K2LiVO4 (C2/m): theory against experiment

### Volume
| source | value | notes |
|---|---|---|
| DFT-r2SCAN | 15.02 Å³/atom | calculated |
| DFT-PBE | 15.88 Å³/atom | calculated |
| the RPA on the volume (on r2SCAN's orbitals) | 15.07 Å³/atom | calculated |
| experiment | 15.24 Å³/atom | diffraction |